compound	symmetry	case	theory	remark	result	expt.
tetragonal PbMoF6	No. 87	-	LDA	-	net magnetization 0.25 Bohr magnetons per atom	-
chalcopyrite MgSiP2	I-42d	-4.5% uniaxial strain along [110], other dimensions held	LAK	-	effective mass of electrons 0.36 m_e	-
hexagonal Y3Pt2AuIn3	No. 189	-	HSE06	without LO-TO splitting	highest optical phonon frequency at Γ 182 cm^-1	-
monoclinic Te2SeSO8	No. 8	-	MN15	-	computed lowest direct band-gap energy E_dir 6.259 eV	-
rhombohedral Pb2CaB6O12	No. 148	-	r²SCAN+rVV10	-	directional harmonic mean hole mass ⟨1/m_h*⟩⁻¹ 1.480 m_e	-
monoclinic C4H8N2S2	No. 15	at p = 6 GPa	rVV10	-	average volume per atom 7.8 Å3/atom	C4H8N2S2 (C2/c) at ambient pressure: volume 9.57 Å³/atom (273 K, diffraction)
orthorhombic Li2Ba2BiSb	No. 74	(001) in-plane biaxial strain of +2%, no out-of-plane cell relaxation	evGW@r²SCAN	-	computed lowest direct band-gap energy E_dir 1.018 eV	-
β-berlinite (AlPO4)	-	(0001) biaxial strain, ε = -1%	r²SCAN	-	unit-cell edge length a 5.064 Å; lattice parameter c 11.40 Å; density ρ 2.400 g/cc; mean nearest-neighbour distance 1.553 Å; shortest Al–neighbor distance in the first coordination shell 1.726 Å; d_max from Al to its first coordination shell 1.726 Å	unstrained AlPO4 (berlinite (α-quartz type), P3121): density 2.618 g/cm³ (298 K, X-ray diffraction); unstrained AlPO4 (high-quartz, P6422): a = 5.029, c = 11.05 Å (high-temperature form)
tetragonal Ba3Mn2S6	No. 139	AFM stacking of FM (100) layers	r²SCAN	-	net magnetization 0.00 Bohr magnetons per atom	-
Al9Y3N2	P-3m1	-	PBEsol	-	electronic DOS in a window of about ±0.4 eV centered on the Fermi energy 0.459 states/eV per atom	-
tetragonal CuMn2InS4	No. 121	with the lattice vectors of CuMn2InSe4	r²SCANh	-	computed E_g 1.80 eV	-
monoclinic Sr2OsZnO6	No. 12	-	SOGGA	doubtful: it includes the strain energy of another functional's geometry	heat of formation -1.94 eV per atom	-
MoW3Te8	Imm2	-2% biaxial strain in the (010) plane	LAK	-	computed lowest direct band-gap energy E_dir 1.063 eV	-
rhombohedral InGaMgO4	No. 160	-	PBEsol	doubtful	directional harmonic mean hole mass ⟨1/m_h*⟩⁻¹ 2.799 m_e	-
triclinic HfTi7O16	No. 1	uniaxially strained by -2% along [001]	PBEsol	-	effective mass of electrons 1.31 m_e	-
orthorhombic Pt7Ge4	No. 44	-	PBEsol	-	computed E_g 0.00 eV	-